First-principles data

GGA-PBEsol predicts that substitutional boron on the carbon site (B_{C}) in TaNbCN (space group P3m1) (1 in every 9 substituted) has a substitution energy of 1.40 eV. TPSS predicts that substitutional aluminum on the tin site (Al_{Sn}) in cotunnite-type tin(II) chloride (space group Pnma) (1 in every 8 substituted) (remark: doubtful: it includes the strain energy of another functional's geometry) has a substitution energy of -0.05 eV. vdW-DF2 gives scheelite lutetium orthovanadate a theoretical widest gap near the Fermi level of 2.557 eV and a theoretical gap between filled and empty levels of 2.557 eV. As measured, LuVO4 (I41/amd) has a band gap of 3.79 eV (normal-incidence reflectance maximum). r²SCAN predicts that a (100) slab of Zr2TiRuN4 (space group P21/m) (thickness t = 10.2 Å) has a density of states within about 0.2 eV of the Fermi level of 0.302 states/eV per atom.